Computed values

According to PBEsol, GaAlN2 [P3m1] has a lattice parameter along the a axis of 3.147 Å, a c of 10.18 Å, a volumetric mass density of 4.744 g/cc, a nearest-neighbor distance averaged over all atoms of 1.911 Å, a shortest Al–X distance (X in the first shell) of 1.898 Å and a longest Al bond length in the first coordination shell of 1.908 Å. According to PBEsol, InGaN2 [Cm] (uniaxial strain ε = -1.5% along [001]) has a computed direct gap Eg,dir of 0.669 eV. Experiment gives In0.5Ga0.5N (alloy, wurtzite, P63mc) a band gap of 1.75 eV (film, 295 K, optical absorption). According to PBEsol, In6Se7 [P2_1/m] (2 GPa) has a volume per atom of 24.1 Å^3/atom. Experiment gives In6Se7 (P21) at ambient pressure a volume of 25.55 Å³/atom (diffraction). According to LAK, Sr3Si2Sb4 [C2/c] has a direction-averaged hole mass mh (harmonic mean) of 0.353 m_e.